{"compound": "PtS", "space_group": "P42/mmc", "system": "-2.25% uniaxial strain along [001]", "method": "DFT-PBEsol", "remark": "doubtful", "hole conductivity effective mass (directional harmonic mean) [mₑ]": 0.343}
{"compound": "wurtzite AlN", "space_group": "P63mc", "system": "-1% biaxial strain in the (0001) plane", "method": "PBE+D3(BJ)", "hole conductivity effective mass (directional harmonic mean) [mₑ]": 0.781, "strain energy [meV per atom]": 3.150, "⟨σ_∥⟩ (tension positive) [GPa]": -4.800}
{"compound": "zinc-blende InP", "space_group": "F-43m", "system": "uniaxially strained by -2.4% along [111]", "method": "PBE+D3(BJ)", "hole conductivity effective mass (directional harmonic mean) [mₑ]": 0.131, "observed": "unstrained InP (F-43m): hole mass 0.4 m_e (averaged)"}
{"compound": "NaLi3Br4", "space_group": "Pm-3m", "method": "SCAN", "remark": "doubtful", "hole conductivity effective mass (directional harmonic mean) [mₑ]": 0.932}
{"compound": "zinc-blende CdTe", "space_group": "F-43m", "system": "under biaxial strain of +2.4% in the (001) plane", "method": "WC", "hole conductivity effective mass (directional harmonic mean) [mₑ]": 0.113, "observed": "unstrained CdTe (F-43m): hole mass 0.72 mₑ (of the heavy hole)"}
{"compound": "cuprite (Cu2O)", "system": "-1.5% biaxial (001) strain at constant perpendicular cell length", "method": "LDA (VWN)", "hole conductivity effective mass (directional harmonic mean) [mₑ]": 0.319, "observed": "unstrained Cu2O (Pn-3m): hole mass 0.56 m_e"}
{"compound": "zinc-blende BN", "system": "under biaxial strain of +2% in the (111) plane", "method": "RPBE", "hole conductivity effective mass (directional harmonic mean) [mₑ]": 0.571}
{"compound": "K2PtBr4", "space_group": "P4/mmm", "system": "under biaxial strain of -1% in the (001) plane", "method": "DFT-r2SCAN", "remark": "doubtful", "hole conductivity effective mass (directional harmonic mean) [mₑ]": 3.530}